Calculated properties

[DFT (PBEsol)] LiTaF6 (lithium hexafluorotantalate) in R-3, no. 148: polycrystalline shear modulus in the Voigt-Reuss-Hill approximation = 8.03 GPa, Young's modulus (Voigt–Reuss–Hill average) = 15.18 GPa, C11 = 20.20 GPa, C12 = -15.21 GPa, C13 = 1.97 GPa
[HSE06 hybrid DFT] rutile magnesium difluoride in P42/mnm, no. 136, uniaxially strained by +2% along [001]: theoretical Eg = 9.2 eV; vs lab value: unstrained MgF2 (P42/mnm): band gap 12.4 eV (reflectance)
[PET-OMAD-S (machine-learned potential)] ullmannite-type PdSbS: polycrystalline shear modulus in the Voigt-Reuss-Hill approximation = 37.26 GPa, Young's modulus (Voigt–Reuss–Hill average) = 99.19 GPa, C11 = 157.5 GPa, C12 = 68.06 GPa, C44 = 32.98 GPa, Voigt-Reuss-Hill Poisson ratio ν_VRH = 0.331
[DFT (PBEsol)] rock-salt stannous telluride: polycrystalline shear modulus in the Voigt-Reuss-Hill approximation = 30.54 GPa, Young's modulus (Voigt–Reuss–Hill average) = 75.57 GPa, C11 = 137.3 GPa, C12 = 3.18 GPa, C44 = 16.90 GPa, Voigt-Reuss-Hill Poisson ratio ν_VRH = 0.237; vs lab value: shear modulus 20.8 GPa (isotropic average of measured elastic constants), Young's modulus 51.2 GPa (ultrasonic pulse echo), C11 112.5 GPa (298 K), C12 7.5 GPa (298 K), C44 11.72 GPa (298 K), Poisson's ratio 0.267 (isotropic average of measured elastic constants)
[DFT (PBE)] CsCl-type TiRu: density of electronic states g(E) within roughly 0.2 eV on either side of the Fermi level = 0.270 states/eV per atom, Fermi-surface average of vF = 6.315 10⁵ m/s
[DFT-LDA] Heusler ScCu2In in Fm-3m: volume = 15 Å^3/atom; vs lab value: volume 16.09 Å³/atom (diffraction)
[HSE03] ScGaAlN3 in P3m1, no. 156, lattice fixed to that of ScInAlN3: theoretical lowest direct band-gap energy E_dir = 2.963 eV
[DFT (PBEsol)] hexagonal niobium diboride: basal-plane ρλ = 6.055 10⁻¹⁶ Ω m², ρ0λ along c = 6.025 10⁻¹⁶ Ω m²
[DFT (PBEsol)] NaCl-type baria: bulk elastic modulus = 78 GPa; vs lab value: bulk modulus 72 GPa (adiabatic)
[r2SCAN meta-GGA] zinc-blende cadmium(II) telluride in F-43m, no. 216: unit-cell edge length a = 6.558 angstrom, ρ = 5.653 g cm⁻³, mean distance to the closest neighbouring atom = 2.840 angstrom, minimum distance from Cd to any other atom = 2.840 angstrom; vs lab value: a = 6.48 Å (β, cubic), density 5.85 g/cm³ (cubic)
[r2SCAN meta-GGA] CuAu-ordered InGaSb2: volume = 32 Å^3/atom
[SevenNet-l3i5 (machine-learned potential)] NaLi2Sb in Fm-3m, no. 225: volume = 20 Å^3/atom
[DFT (PBEsol)] B1 columbium carbide, uniaxially strained by +0.75% along [001]: volume = 11 Å^3/atom; vs lab value: unstrained NbC (Fm-3m): volume 11.16 Å³/atom (diffraction)
[TPSS] half-Heusler LiZnAs in F-43m: theoretical Eg = 0.8 eV; vs lab value: band gap 1.5 eV (direct)
[DFT (PBEsol)] nickeline (NiAs) in P63/mmc: unit-cell edge length a = 3.600 angstrom, c-axis lattice parameter = 4.940 angstrom, ρ = 8.003 g cm⁻³, mean distance to the closest neighbouring atom = 2.418 angstrom, minimum first-shell coordination distance d_min of As = 2.418 angstrom, maximum first-shell bond length around arsenic = 2.418 angstrom; vs lab value: a = 3.6, c = 5.01 Å (NiAs type), density 7.78 g/cm³
[RPBE+D3(BJ)] Ga3NP2 in P3m1, no. 156: theoretical Eg = 0.0 eV
[MS2] fluorite-type mercury difluoride: theoretical lowest direct band-gap energy E_dir = 1.237 eV
[PET-OMat-S (machine-learned potential)] TaWMoP3 in P3m1, no. 156: E_f = -0.7 eV atom⁻¹
[PET-OMat-S+D3(BJ) (machine-learned potential)] BeZnSeTe in P3m1, no. 156: volume = 22 Å^3/atom
[r2SCAN meta-GGA] NbMo in Pm-3m, no. 221, (1,1) superlattice: theoretical Eg = 0.0 eV
[DFT (PBEsol)] RbO2 (rubidium hyperoxide) in I4/mmm, no. 139 (remark: without LO-TO splitting): highest phonon wavenumber at q = 0 (without LO–TO splitting) = 1197 1/cm
[GFN1-xTB (tight binding)] TiS2 (titanium disulphide) in I41/amd, no. 141 (remark: doubtful: it relaxed to a cell whose proportions differ from the given one's by over 8%): volume = 20 Å^3/atom; vs lab value: TiS2 (C2/m): volume 39.12 Å³/atom (diffraction)
[PET-OMAD-S (machine-learned potential)] B2 ScCd in Pm-3m, no. 221: polycrystalline shear modulus in the Voigt-Reuss-Hill approximation = 29.81 GPa, Young's modulus (Voigt–Reuss–Hill average) = 78.27 GPa, C11 = 84.96 GPa, C12 = 62.13 GPa, C44 = 55.42 GPa, ω_max(Γ) of the simulation cell = 195.1 1/cm
[DFT (PBEsol)] TaZrC2 in P-4m2: basal-plane ρλ = 13.50 10⁻¹⁶ Ω m², ρ0λ along c = 14.69 10⁻¹⁶ Ω m²